First-principles data

1. YMnSiN, (100) thin film, ≈7-Å-thick layer with the outermost Mn substituted by Fe, indices in the ordered crystal's lattice basis: PBEsol net magnetization 0.33 Bohr magnetons per atom
2. (101)-oriented tetragonal Mn2GeSe4 surface in I-42m, 15.2 Å thick layer: r²SCAN (remark: not the ground state) net magnetization 1.43 Bohr magnetons per atom
3. CdI2-type vanadium(II) bromide in P-3m1, nanosheet, 1L: LDA (VWN) (remark: not the ground state) net magnetization 1.00 Bohr magnetons per atom
4. V3RuTe6 in R-3: r²SCAN (remark: not the ground state) net magnetization 0.56 Bohr magnetons per atom
5. HoVO4 in I41/amd: PBEsol net magnetization 0.67 Bohr magnetons per atom
6. CsCoF3 in P63/mmc: r²SCAN net magnetization 0.60 Bohr magnetons per atom
7. (110)-oriented rutile molybdenum dioxide surface in P4_2/mnm, 13.1 Å thick layer: HISS net magnetization 0.67 Bohr magnetons per atom
8. L21 TaCo2Al: r²SCAN net magnetization 0.50 Bohr magnetons per atom [measured: saturation moment per atom 0.375 μB]
9. orthorhombic EuMgBi2 in Fmmm: r²SCAN net magnetization 1.73 Bohr magnetons per atom
10. CsCl-type TmAu: WC net magnetization 0.67 Bohr magnetons per atom
11. monoclinic MnGeS4 in C2/m, nanosheet, 2-layer: LDA net magnetization 0.47 Bohr magnetons per atom
12. Mn3B4 in Immm: HSE03 net magnetization 1.07 Bohr magnetons per atom